We ran LDA (VWN) on L12 Zr3Al and found that its DOS within ~0.2 eV of E_F is 0.724 states/eV per atom and its average electron speed at the Fermi level is 3.437 10⁵ m/s.

We ran revTPSS on Cd2SSe (P-4m2, tetragonal) (biaxially strained by -2.4% in the (001) plane) and found that its mean atomic volume is 27.0 Å^3/atom.

We ran PET-OMAD-S (machine-learned potential) on CrB-type BaPb and found that its bulk elastic modulus is 22 GPa.

When Zr2Ni (I4/mcm) is calculated with DFT (PBEsol), the bulk resistivity at room temperature is 66.0 μΩ·cm.

We ran DFT (PBEsol) on TaVMoP3 (P3m1, trigonal) (fixed TaNbMoP3 cell) and found that its DOS within ~0.2 eV of E_F is 0.447 states/eV per atom, its free-carrier plasma energy averaged over all directions is 3.208 eV, its free-carrier plasma energy in the ab plane is 3.296 eV, its free-carrier plasma energy in the c direction is 3.026 eV, its mean ρ_0 × λ over crystal directions is 17.92 10⁻¹⁶ Ω m² and its ρλ perpendicular to the c-axis is 15.92 10⁻¹⁶ Ω m².

When VFeBi (F-43m, cubic) (fixed VFeSb cell) is calculated with rSCAN (remark: doubtful), the net spin moment is 0.00 μB/atom.

When Cu3Au-type Au3Pd is calculated with DFT (PBEsol) (remark: doubtful), the DOS within ~0.2 eV of E_F is 0.349 states/eV per atom.

We ran DFT-LDA on Föppl-structure LiO and found that its calculated E_g (direct) is 2.312 eV. In experiments on it, the optical gap is 3.0 eV (powder, 295 K, UV/Vis diffuse reflectance).

We ran PET-OMat-S (machine-learned potential) on PtCuAl (P3m1) and found that its mean atomic volume is 14.3 Å^3/atom.

We ran WC on CsBr2F (P4/mmm, tetragonal) (biaxially strained by +3% in the (001) plane) and found that its calculated E_g (direct) is 1.861 eV.

We ran DFT (PBEsol) on tetragonal LaC2 (I4/mmm, tetragonal) and found that its DOS within ~0.2 eV of E_F is 0.335 states/eV per atom, its average electron speed at the Fermi level is 7.360 10⁵ m/s, its free-carrier plasma energy averaged over all directions is 5.810 eV, its free-carrier plasma energy in the ab plane is 5.370 eV, its free-carrier plasma energy in the c direction is 6.603 eV and its mean ρ_0 × λ over crystal directions is 12.12 10⁻¹⁶ Ω m².

When LiF (at 4.5 GPa) is calculated with r2SCAN meta-GGA, the calculated E_g (direct) is 11.14 eV. In experiments on LiF (Fm-3m) at ambient pressure, the band gap is 13.6 eV (direct).

We ran DFT-LDA on LuPd2In (Fm-3m) (on the lattice of ScPd2In) and found that its DOS within ~0.2 eV of E_F is 0.444 states/eV per atom and its average electron speed at the Fermi level is 7.398 10⁵ m/s.

We ran r2SCAN meta-GGA on VAl3 (I4/mmm, tetragonal) (fixed TaAl3 cell) and found that its calculated band-gap energy is 0.00 eV.

We ran DFT (PBEsol) on Li4H3Cl (Pm-3m, cubic) and found that its D_calc is 1.226 g cm⁻³, its mean nearest-neighbor separation is 2.238 Å, its lattice parameter a is 4.476 Å, its average distance d_avg from Cl to the 6 nearest atoms is 2.238 Å and its average distance d_avg from H to the 6 nearest atoms is 2.238 Å.

We ran TPSS on MgAl2O4 spinel (biaxially strained by -3% in the (001) plane) and found that its energy relative to the unstrained structure is 14.71 meV/atom and its average in-plane stress (tensile positive) is -8.247 GPa.

We ran r2SCAN meta-GGA on cubic K3Sb (Fm-3m, cubic) and found that its mean atomic volume is 37.8 Å^3/atom. Experimentally, it has a volume of 38.29 Å³/atom (diffraction).

We ran GFN1-xTB (tight binding) on BN (Fmm2, orthorhombic) (at 2 GPa) and found that its CBM effective mass is 0.89 mₑ.

When 6H-SiC is calculated with PET-OMAD-S (machine-learned potential), the bulk elastic modulus is 213 GPa. In the lab, it shows a bulk modulus of 230.2 GPa (6H, pressure derivative fixed at 4, XRD).

We ran DFT (PBEsol) on NbW2 (I4/mmm, tetragonal) (remark: without LO-TO splitting) and found that its maximum zone-center phonon frequency (no LO-TO splitting) is 251 cm-1.

We ran DFT (PBEsol) on PdTe2 (P-3m1) (+1.6% biaxial strain in the (0001) plane, other dimensions held) (remark: without LO-TO splitting) and found that its maximum zone-center phonon frequency (no LO-TO splitting) is 176 cm-1.

We ran DFT (PBEsol) on K4I3Br (Pm-3m) and found that its calculated band-gap energy is 3.93 eV.

When GaAl3N4 (P-4m2, tetragonal) (uniaxial ε_[001] = +3%, ε_⊥ = 0) is calculated with PET-OMAD-S (machine-learned potential) (remark: without LO-TO splitting), the maximum zone-center phonon frequency (no LO-TO splitting) is 785 cm-1.

We ran DFT (PBEsol) on HfSiC2 (R3m, rhombohedral) (remark: doubtful) and found that its CBM effective mass is 0.46 mₑ.

We ran DFT (PBEsol) on SrCAs2 (R-3m, rhombohedral) and found that its ΔH_f is 0.27 eV per atom.

When AlBP2 (P3m1, trigonal) (biaxially strained by -1% in the (11-20) plane) is calculated with PET-OMat-S (machine-learned potential), the energy relative to the unstrained structure is 2.756 meV/atom and the average in-plane stress (tensile positive) is -2.737 GPa.

We ran PET-OMat-S (machine-learned potential) on 4H-Ag (P63/mmc) and found that its arithmetic mean of the Voigt and Reuss shear moduli is 25.59 GPa, its E_VRH is 70.00 GPa, its C11 is 123.2 GPa, its C12 is 75.31 GPa, its C13 is 64.93 GPa and its C33 is 135.0 GPa. In experiments on Ag (Fm-3m), the Young's modulus is 83 GPa (bulk reference value). In experiments on Ag (fcc, Fm-3m), the shear modulus is 29 GPa.

We ran HSE06 hybrid DFT on wurtzite CdTe (P63mc, hexagonal) and found that its calculated E_g (direct) is 1.586 eV. In the lab, CdTe (P63mc) shows a band gap of 1.47 eV (film, UV-Vis absorption).

We ran PET-OMAD-S (machine-learned potential) on half-Heusler LiInSn and found that its mean atomic volume is 24.8 Å^3/atom. In experiments on it, the volume is 24.80 Å³/atom (diffraction).

We ran MACE-MPA-0 (machine-learned potential) on HfMoN (P3m1) and found that its C11 is 338.4 GPa, its C12 is 147.7 GPa, its C13 is 170.1 GPa, its C33 is 363.8 GPa and its C44 is -20.45 GPa.

We ran DFT (PBEsol) on cassiterite (SnO2) (at 6 GPa) and found that its C13 is 168.8 GPa, its C33 is 437.6 GPa, its C44 is 93.40 GPa and its Hill-averaged Poisson ratio is 0.328. In experiments on SnO2 (P42/mnm) at ambient pressure, the C33 is 449.6 GPa (single crystal), the C44 is 103.7 GPa (single crystal) and the Poisson's ratio is 0.29 (single crystal, Voigt-Reuss-Hill average of ultrasonic elastic constants). In experiments on SnO2 (cassiterite (rutile structure), P42/mnm) at ambient pressure, the C13 is 155.5 GPa (298 K).

When Mg3TiB8 (P6/mmm, hexagonal) is calculated with PET-OMAD-S (machine-learned potential), the mean atomic volume is 9.2 Å^3/atom.